Simulation summary

[r2SCAN] trigonal NaTlCeF6 (sodium thallium cerium fluoride) (P-31c): Ce 4f orbital occupancy per atom = 0.8, VBM-referenced center of mass of the occupied Ce 4f partial DOS = -2.14 eV, F 2p orbital occupancy per atom = 5.5, VBM-referenced center of mass of the occupied F 2p partial DOS = -2.36 eV
[r2SCAN] rhombohedral Cs2RbAmF6 (cesium rubidium americium fluoride) (R-3m): m*_DOS (electrons) = 17 mₑ, effective density of states for electrons at T = 300 K = 1.8e+21 cm⁻³, energy distance to the next-lowest conduction band with the same spin orientation = 1.51 eV, energy of the opposite-spin conduction band minimum above the CBM = 1.66 eV, m*_DOS,h = 32 mₑ, effective density of states in the valence band at 300 K = 4.6e+21 cm⁻³
[r2SCAN] Rh2InSi (P4/mmm): mean Bader effective charge QB of Rh = -0.79 e, mean Bader effective charge QB of In = 0.53 e, mean Bader effective charge QB of Si = 1.04 e
[r2SCAN+U] monoclinic LiCuCrF6 (lithium copper chromium fluoride) (C2/c): energy above the convex hull = 15 meV per atom, crystal density = 4.15 g/cc
[r2SCAN] Ca6PdPt5 (Cmmm): Ca–Pt nearest-neighbor distance = 2.98 Å, Ca–Pd nearest-neighbor distance = 3.02 Å
[r2SCAN] trigonal CaPt2O6 (calcium platinum oxide) (P-31m): log-log slope of magnetic moment versus volume = 0.01, bulk modulus = 93.0 GPa
[r2SCAN] monoclinic As1 Ir1 P1 (P2_1/c): EFG tensor eigenvalue Vzz for As = -14.3 ×10²¹ V/m², As-site field-gradient asymmetry parameter = 0.64, magnitude of CQ(As) = 107 MHz, highest-frequency As NQR line = 57.2 MHz, EFG tensor eigenvalue Vzz for P = 4.38 ×10²¹ V/m², P-site field-gradient asymmetry parameter = 0.66
[r2SCAN] hexagonal Mg-Pd-In compound Mg6PdIn2 (P-62m): real dielectric function ε1(633 nm) = -25, Im(ε) at 633 nm = 22
[r2SCAN] tetragonal Ti-Rh-Cu compound TiRh2Cu (P4/mmm): ΔEf = -0.6 eV/atom
[HSE06] monoclinic Br1 S1 V1 (P2_1/m): calculated minimum vertical gap between the valence and conduction bands = 1.51 eV
[r2SCAN+rVV10] tetragonal KAcSnBr6 (potassium actinium tin bromide) (P4_2nm): EFG tensor eigenvalue Vzz for K = 0.42 ×10²¹ V/m², K-site field-gradient asymmetry parameter = 0.18, magnitude of CQ(K) = 0.611 MHz, highest-frequency K NQR line = 0.307 MHz, EFG tensor eigenvalue Vzz for Ac = 9.20 ×10²¹ V/m², Ac-site field-gradient asymmetry parameter = 0.75
[r2SCAN] orthorhombic Cu1 In1 S1 Te2 Zr1 (Cmcm): bulk modulus = 35.0 GPa
[r2SCAN + spin-orbit coupling] monoclinic K2Na3AuO4 (potassium sodium gold oxide) (C2/m): energy separation of the spin-split valence bands = 0.00 meV, valence-band spin-splitting strength αv = 0.00 eV Å, conduction-band spin splitting Δc = 0.00 meV, conduction band spin splitting parameter αc = 0.00 eV Å
[r2SCAN] tetragonal Mg-Fe-Ir compound MgFeIr2 (P4/mmm): magnetization M = 1.1 μB per atom
[r2SCAN] monoclinic Cs1 Mo1 N3 O11 (C2): band gap pressure coefficient = -1.7 meV/GPa, calculated change in band gap per unit volumetric strain = 0.02 eV, calculated direct-gap volume deformation potential aV = 0.10 eV, bulk modulus = 11.3 GPa
[r2SCAN] AgRhF7 (Pnma): ΔEf = -1.5 eV/atom
[r2SCAN+rVV10] cubic perovskite rubidium lead trichloride (Pm-3m): mean Bader effective charge QB of Rb = 0.92 e, mean Bader effective charge QB of Pb = 1.32 e, mean Bader effective charge QB of Cl = -0.75 e
[r2SCAN+rVV10] cubic Mg3MnSe4 (magnesium manganese selenide) (P-43m): mean Bader effective charge QB of Mg = 1.65 e, mean Bader effective charge QB of Mn = 1.14 e, mean Bader effective charge QB of Se = -1.52 e
[r2SCAN] double perovskite He2CaZrF6: Zr–F nearest-neighbor distance = 2.02 Å, Ca–F nearest-neighbor distance = 2.25 Å, He–F nearest-neighbor distance = 3.02 Å
[r2SCAN+rVV10] orthorhombic NaTl2HgCl5 (sodium thallium mercury chloride) (Cmc2_1): calculated spin-orbit-corrected direct band-gap energy = 2.19 eV
[r2SCAN+rVV10] orthorhombic Ho5PdSb2 (holmium palladium antimonide) (Pnma): average Bader volume of Ho = 19.8 Å3, average Bader volume of Pd = 33.6 Å3, average Bader volume of Sb = 38.3 Å3
[r2SCAN] monoclinic Sr-Pd-Sn compound SrPdSn (P2_1/c): L* value = 78, CIE a* = 1, CIELAB b* (+ yellow, − blue) = 10, C* (CIELAB color) = 10
[r2SCAN] tetragonal BaCu6P2 (barium copper phosphide) (P4/mmm): resistivity–mean free path product along the worst axis = 24.6 ×10⁻¹⁶ Ω m²
[r2SCAN+rVV10] monoclinic K2LiUTe4 (potassium lithium uranium telluride) (P2/m): splitting between the top valence band and the next same-spin band = 0.01 eV
[r2SCAN+U] tetragonal BaSrMnO4 (barium strontium manganese oxide) (I4mm): calculated energy gap = 0.9 eV
[r2SCAN] SrB2O4 (Cccm): m*_DOS (electrons) = 1.1 mₑ, effective density of states for electrons at T = 300 K = 2.9e+19 cm⁻³, splitting between the lowest and second-lowest conduction bands = 0.07 eV, hole effective mass mh* = 2.6 mₑ, m*_DOS,h = 2.8 mₑ, effective density of states in the valence band at 300 K = 1.2e+20 cm⁻³
[r2SCAN+rVV10] orthorhombic CsK2GaSb2 (cesium potassium gallium antimonide) (Ibam): average Bader volume of Cs = 44.3 Å3, average Bader volume of K = 25.8 Å3, average Bader volume of Ga = 20.4 Å3, average Bader volume of Sb = 59.3 Å3
[r2SCAN] monoclinic B2 Cd1 F8 (C2/c): volume = 13 Å3/atom [lab value: B2 Cd1 F8 (Pbca): volume 12.00 Å³/atom (293 K, diffraction)]
[r2SCAN] hexagonal Hf-Fe-In compound Hf6FeIn2 (P-62m): Hf 5d orbital occupancy per atom = 3.0, centroid of the occupied Hf 5d PDOS (EF = 0) = -1.61 eV, Fe 3d orbital occupancy per atom = 6.8, centroid of the occupied Fe 3d PDOS (EF = 0) = -2.05 eV, In 5s orbital occupancy per atom = 1.1, centroid of the occupied In 5s PDOS (EF = 0) = -6.03 eV
[r2SCAN+rVV10] triclinic C8H10Br2CdN6O2 (P-1): EFG tensor eigenvalue Vzz for Cd = 3.71 ×10²¹ V/m², Cd-site field-gradient asymmetry parameter = 0.53
[r2SCAN] monoclinic RbBeInF6 (rubidium beryllium indium fluoride) (P2_1/m): energy above the convex hull = 2 meV per atom, E_coh per atom = 4.50 eV/atom, crystal density = 4.67 g/cc
[r2SCAN] MgPdCuGe (F-43m): D(EF) = 0.27 per eV per atom